{"compound": "Rb2Sn2BrF5", "space_group": "Cm, #8", "method": "HSE06 hybrid DFT", "calculated bandgap energy [eV]": 4.7}
{"compound": "strontium calcium aluminum oxide SrCaAl4O8", "space_group": "Imm2, #44", "method": "DD-r2SCANH with spin-orbit coupling", "calculated bandgap energy [eV]": 8.1}
{"compound": "LiYSiSe4", "space_group": "P21", "method": "an optimally tuned hybrid with spin-orbit coupling", "calculated bandgap energy [eV]": 3.6}
{"compound": "SrLaAsTe", "space_group": "P4/nmm, #129", "method": "r2SCAN+rVV10", "calculated bandgap energy [eV]": 0.5}
{"compound": "Li2BeGeO4", "space_group": "Pc, #7", "method": "an optimally tuned hybrid with spin-orbit coupling", "calculated bandgap energy [eV]": 8.3}
{"compound": "KNaO", "space_group": "P63/mmc", "method": "r2SCAN meta-GGA", "calculated bandgap energy [eV]": 2.7}
{"compound": "BaWO4", "space_group": "I-42m", "method": "HSE06 hybrid DFT", "calculated bandgap energy [eV]": 6.4}
{"compound": "ScTiGa intermetallic", "space_group": "P63/mmc, #194", "method": "GGA-PBE", "calculated bandgap energy [eV]": 0.0}
{"compound": "InOF", "space_group": "F-43m, #216", "method": "HSE06 hybrid DFT", "calculated bandgap energy [eV]": 3.3}
{"compound": "Ba5PtTlGa", "space_group": "Fmmm", "method": "GGA-PBE", "calculated bandgap energy [eV]": 0.0}
{"compound": "rubidium beryllium arsenide RbBeAs", "space_group": "C2/m, #12", "method": "HSE06 hybrid DFT", "calculated bandgap energy [eV]": 2.2}
{"compound": "La2SBr2", "space_group": "R-3m", "method": "r2SCAN+rVV10", "calculated bandgap energy [eV]": 0.0}
{"compound": "zircon-type LuPO4", "space_group": "I41/amd, #141", "lab value": "optical gap 8.6 eV (host exciton creation energy)", "method": "HSE06 hybrid DFT", "calculated bandgap energy [eV]": 8.0}
{"compound": "V4FeB2P", "space_group": "I4/mcm, #140", "method": "r2SCAN meta-GGA", "calculated bandgap energy [eV]": 0.0}
{"compound": "potassium sodium selenide KNaSe2", "space_group": "P63/mmc, #194", "method": "r2SCAN+rVV10", "calculated bandgap energy [eV]": 0.9}
{"compound": "zinc-blende BeS", "space_group": "F-43m", "lab value": "band gap 5.5 eV", "method": "HSE06 hybrid DFT", "calculated bandgap energy [eV]": 4.1}
{"compound": "cesium tantalum chloride CsTaCl6", "space_group": "C2/c, #15", "method": "DD-r2SCANH with spin-orbit coupling", "calculated bandgap energy [eV]": 5.6}
{"compound": "cesium scandium sulfide CsScS2", "space_group": "I-42d, #122", "method": "an optimally tuned hybrid with spin-orbit coupling", "calculated bandgap energy [eV]": 5.0}
{"compound": "RbSbTe2", "space_group": "C2/c, #15", "method": "HSE06 hybrid DFT", "calculated bandgap energy [eV]": 1.6}
{"compound": "AgH2F4", "space_group": "P21/c, #14", "method": "r2SCAN meta-GGA", "calculated bandgap energy [eV]": 0.9}
{"compound": "U3BC3", "space_group": "P4/nmm, #129", "method": "GGA-PBE", "calculated bandgap energy [eV]": 0.0}
{"compound": "tungsten osmium aluminum boride W2Os5AlB2", "space_group": "P4/mbm, #127", "method": "GGA-PBE", "calculated bandgap energy [eV]": 0.0}
{"compound": "CsLaPo2", "space_group": "R3m, #160", "method": "HSEsol", "calculated bandgap energy [eV]": 2.0}
{"compound": "silver cobalt telluride Ag2CoTe2", "space_group": "Ibam, #72", "method": "r2SCAN meta-GGA", "calculated bandgap energy [eV]": 0.0}